At the DFT-PBEsol level, rock-salt KBr [Fm-3m] shows a cell volume per atom of 34.8 Å3/atom. Experimentally, it has a volume of 35.94 Å³/atom (diffraction).
According to PBE+D3(BJ), HgCd3S2Se2 [Pmm2] (+0.75% biaxial strain parallel to (100)) has a cell volume per atom of 27.3 Å3/atom.
At the DFT (LDA) level, C (carbon) [R-3m] shows a cell volume per atom of 8.8 Å3/atom. Measurements on C (Fd-3m) find a volume of 5.67 Å³/atom (313 K, diffraction).
According to DFT-PBE, B2 YMg has a cell volume per atom of 27.5 Å3/atom. In experiments on YMg (Pm-3m), the volume is 27.20 Å³/atom (diffraction).